- hcp Al, at 4.5 GPa: DFT (LDA) near-Fermi-level density of states (DOS, window half-width ≈ 0.2 eV) 0.407 states/eV per atom, average electron speed at the Fermi level 14.51 10⁵ m/s
- AgCoSnO$_4$ (space group Imma, No. 74): DFT-r2SCAN magnetization M 0.00 μ_B/atom
- NbSiC$_2$ (space group P3m1, No. 156): MACE-MPA-0 (machine-learned potential) lowest ω$_{opt}$(Γ) (< 0 if imaginary) 27.02 cm^-1
- spinel CuCo$_2$S$_4$, at 2.5 GPa: DFT-PBEsol calculated energy gap 0.00 eV [measured: CuCo2S4 (Fd-3m) at ambient pressure: band gap 0 eV (a metal, no gap)]
- PrBiS$_2$Cl$_2$ (space group P4mm, No. 99): SevenNet-0+D3(BJ) (machine-learned potential) (remark: without LO-TO splitting) highest Γ-point phonon frequency 310 cm^-1
- SnHf$_5$N$_8$ (space group R-3m, No. 166): MACE-MPA-0 (machine-learned potential) heat of formation -1.32 eV per atom
- Nb2Mo2Ge3Si5 (space group Amm2): MACE-MPA-0 (machine-learned potential) (remark: without LO-TO splitting) highest Γ-point phonon frequency 354 cm^-1
- BaTiPt$_4$ (space group F-43m, No. 216): DFT-PBEsol mass density 14.43 g cm⁻³, average distance from each atom to its closest neighbor 2.846 Å, cell parameter a 7.632 Å, mean bond length between the Ti site and its 16 nearest neighbours 3.198 Å